formula; space group; system; method; remark; result; observed
NbNi8; I4/mmm; -; HISS; doubtful: the cell isn't fully relaxed; total magnetic moment per atom 0.55 μB/atom; -
MnSe (manganese(II) selenide); Pmc21; keeping the MnS lattice; HSE06 hybrid DFT; -; maximum local spin moment 4.266 μ_B; -
CuIn5S4Se4; P-42m; -; EV93; doubtful; "ε∞ (isotropic average) 6.860; static refractive index n(0) averaged over directions 2.619"; -
MnPd8; I4/mmm; -; MACE-MPA-0 (machine-learned potential); -; K0 141 GPa; -
HfTiO4 (hafnium titanate); C2/m; -; HSE06 hybrid DFT; -; calculated minimum direct band gap 4.595 eV; -
L12 Pt3Sn; Pm-3m; -; r2SCAN meta-GGA; -; wavenumber of the lowest-lying optical phonon at the Brillouin zone centre (negative if imaginary) 86.83 1/cm; -
chalcostibite CuSbS2; Pnma; -1% biaxial strain in the (001) plane; DFT (PBEsol); -; mean atomic volume 19.8 Å³/atom; unstrained CuSbS2 (Pnma): volume 20.69 Å³/atom (diffraction)
Hf2VCN2; Imm2; -; SevenNet-l3i5 (machine-learned potential); not the ground state; mean atomic volume 11.1 Å³/atom; -